At the LDA level, Bi1 Sb1 Se2 Te1 (space group R3m) shows a GH of 28.75 GPa, a VRH Young's modulus of 72.14 GPa, a C11 of 96.93 GPa, a C12 of 26.35 GPa, a C13 of 34.73 GPa and a C33 of 62.07 GPa.
According to PBE, S2 Se1 Te1 Zn4 (space group R3m) has a heat of formation of -0.64 eV atom⁻¹.
According to r2SCAN, a freestanding sheet of Mo2 Re1 S3 Se3 has a calculated E_gap of 0.00 eV.
At the WC level, Mg1 O3 Zn2 (space group P3m1) shows an electron effective mass of 0.20 m0.
According to PW91, antifluorite Mg2Sn (space group Fm-3m) has a mean atomic volume of 26.2 Å³/atom. In experiments on it, the volume is 25.73 Å³/atom (diffraction).
At the PBE+D3(BJ) level, Hf2 S10 Sn1 Zr2 (space group P-3m1) (+1.5% (0001) biaxial strain) shows an electron effective mass of 0.62 m0.
According to SevenNet-l3i5 (machine-learned potential), C1 N4 V4 Zr1 (space group R3m) (7.5 GPa) has a mean atomic volume of 9.2 Å³/atom.
At the r²SCAN+rVV10 level, monoclinic HfO2 (space group P21/c) (+2.4% biaxial strain in the (001) plane) (remark: doubtful) shows a hole conductivity effective mass (directional harmonic mean) of 2.437 m0.